Simulation summary

r2SCAN+rVV10 predicts that SrSn₅Te₆ in C2/m has a volume per atom of 32.8 Å³ per atom.

r2SCAN+rVV10 gives C₁₅H₁₈O₂S in P2₁ a volume per atom of 9.3 Å³ per atom.

DFT-r2SCAN predicts that Co₂Ni₆Ir in C2/m has a volume per atom of 11.1 Å³ per atom.

As measured, KTcO4 (I41/a) has a volume of 16.99 Å³/atom (diffraction). DFT-r2SCAN predicts that scheelite-type potassium tetraoxotechnetate(VII) has a volume per atom of 16.8 Å³ per atom.

r2SCAN+rVV10 gives Cs2RbNpCl6 in P21/c a volume per atom of 36.6 Å³ per atom.

DFT-r2SCAN gives NaYbIrH₆ in F4̄3m a volume per atom of 10.1 Å³ per atom.

DFT-r2SCAN predicts that Ca₄Ag₂In in P6₃/mmc has a volume per atom of 28.4 Å³ per atom.

r2SCAN+rVV10 gives CsAuBr2Cl in I4/mmm a volume per atom of 31.9 Å³ per atom.

r2SCAN+rVV10 predicts that Mn₂SeBr₂ in R3̄m has a volume per atom of 23.7 Å³ per atom.

DFT-r2SCAN gives La5Sn2C2 in Pbam a volume per atom of 28.4 Å³ per atom.

DFT-r2SCAN predicts that PtSnGe in F4̄3m has a volume per atom of 20.5 Å³ per atom.

DFT-r2SCAN predicts that Ca₂Al₃Ge in R3̄m has a volume per atom of 20.7 Å³ per atom.

r2SCAN+rVV10 gives Na2BaU2S7 in I4/mmm a volume per atom of 26.1 Å³ per atom.

DFT-r2SCAN gives Ba₂Ag₅CmS₆ in C2/m a volume per atom of 23.5 Å³ per atom.

r2SCAN+rVV10 gives Cs₂RbAlCl₆ in Fm3̄m a volume per atom of 30.9 Å³ per atom.

DFT-r2SCAN gives SrCuIn in C2/m a volume per atom of 25.5 Å³ per atom.